DFT results

At the MACE-MPA-0 (machine-learned potential) level, YWB4 (Pbam) shows a formation energy of -0.59 eV/atom.
According to BEEF-vdW, MgYPt4Al2 (R-3m) (remark: doubtful: it includes the strain energy of another functional's geometry) has a formation energy of -0.98 eV/atom.
According to HSE, FeCoZn (I4mm) (remark: doubtful: it includes the strain energy of another functional's geometry) has a formation energy of -0.11 eV/atom.
At the PET-OMat-S (machine-learned potential) level, SnGe3RuP4 (P1) shows a formation energy of -0.16 eV/atom.
At the r2SCAN+rVV10 level, VWO4 (I41md) (remark: doubtful: it includes the strain energy of another functional's geometry) shows a formation energy of -2.41 eV/atom.
At the HSE level, MgSc4Ag (P4/mmm) (remark: doubtful: it includes the strain energy of another functional's geometry) shows a formation energy of -0.07 eV/atom.
At the r²SCAN level, Zr2Ag2InSn3 (Fmmm) shows a formation energy of -0.25 eV/atom.
At the LDA level, SrPtTeO6 (P312) (remark: doubtful: it includes the strain energy of another functional's geometry) shows a formation energy of -1.79 eV/atom.
At the AM05 level, LaFe2PN (Cmcm) (remark: doubtful: it includes the strain energy of another functional's geometry) shows a formation energy of -1.00 eV/atom.
According to GGA-PBEsol, BaSrIn2Al2Te8 (P422) has a formation energy of -0.79 eV/atom.
At the r2SCAN+D4 level, Al3P2Sb (Imm2) (remark: doubtful: it includes the strain energy of another functional's geometry) shows a formation energy of -0.52 eV/atom.
According to HSE, Cs5HBr4 (I4/mmm) has a formation energy of -1.59 eV/atom.
At the PET-MAD-S 1.6 (machine-learned potential) level, YZn2Al2 (I4/mmm) shows a formation energy of -0.48 eV/atom.
According to MS-B86bl, Zr3Rh2AuAl3 (P-62m) (remark: doubtful: it includes the strain energy of another functional's geometry) has a formation energy of -0.85 eV/atom.
At the PET-OMat-S (machine-learned potential) level, TiNbMoAl (P4mm) shows a formation energy of -0.28 eV/atom.
According to GGA-PBEsol, SrIrCoO6 (P312) has a formation energy of -1.39 eV/atom.
According to MS2, SiGeS4 (I41/a) (remark: doubtful: it includes the strain energy of another functional's geometry) has a formation energy of -0.51 eV/atom.
At the r²SCAN level, Nb5SiAs2 (I4/mcm) shows a formation energy of -0.70 eV/atom.
At the r²SCAN level, Fe4Pd5 (I4/mmm) (remark: doubtful: the cell's symmetry or starting geometry may have kept it from a lower structure) shows a formation energy of -0.10 eV/atom.
According to rev-vdW-DF2, AlNi3Te4Br4 (P1) has a formation energy of -0.48 eV/atom.
According to r²SCAN, Tl3AsSe3 (R3m) has a formation energy of -0.38 eV/atom.
According to HSE, KScTi2O6 (C2/c) has a formation energy of -3.10 eV/atom.
At the GGA-PBEsol level, Pd3CuAu4 (Cmmm) shows a formation energy of -0.09 eV/atom.
According to MS-B86bl, AuCu8 (I4/mmm) (remark: doubtful: it includes the strain energy of another functional's geometry) has a formation energy of -0.02 eV/atom.
At the PBEsol+D3(BJ) level, Rb6Te5Se (P31m) (remark: doubtful: it includes the strain energy of another functional's geometry) shows a formation energy of -0.78 eV/atom.
According to LDA, IrGe (Pnma) has a formation energy of -0.34 eV/atom. As measured, IrGe (Pnma) has a formation enthalpy of -0.3431 eV/atom (direct synthesis calorimetry).
At the LDA level, YSc2InN4 (C2/m) shows a formation energy of -1.70 eV/atom.
According to GGA-PBEsol, Rh2O3(II)-type In2O3 has a formation energy of -1.65 eV/atom. Measurements on In2O3 (C-M2O3 type, Ia-3) find a formation enthalpy of -926 kJ/mol (298 K).
At the r2SCAN+rVV10 level, MgPbS2 (R-3m) shows a formation energy of -1.18 eV/atom.
According to HSE, Hf3P (I-4) (remark: doubtful: it includes the strain energy of another functional's geometry) has a formation energy of -0.85 eV/atom.
At the BEEF-vdW level, Sc4RuCu2Ga (R-3m) (remark: doubtful: it includes the strain energy of another functional's geometry) shows a formation energy of -0.48 eV/atom.
According to BLYP, Sr4IrRuO8 (Cmmm) (remark: doubtful: it includes the strain energy of another functional's geometry) has a formation energy of -2.26 eV/atom.